{"compound": "CrSi2", "space_group": "Cccm, orthorhombic", "system": "without spin polarization", "method": "r²SCAN", "bulk modulus [GPa]": 216, "experimental value": "CrSi2 (P6222): bulk modulus 172 GPa (single crystal)"}
{"compound": "Fe3Ge", "space_group": "Pm-3n, cubic", "method": "GGA-PBE", "largest atomic moment [μB]": 2.39, "magnetisation [T]": 1.69, "size of the spin polarisation at Fermi level [%]": 29, "lead of parallel spins over the best other order [meV per magnetic atom]": 143, "experimental value": "Fe3Ge (Ni3Sn type, P63/mmc): saturation moment per atom 1.43 μB; Fe3Ge (Pm-3m): ordered moment 2.2 μB (for Fe, magnetization and Mossbauer spectroscopy)"}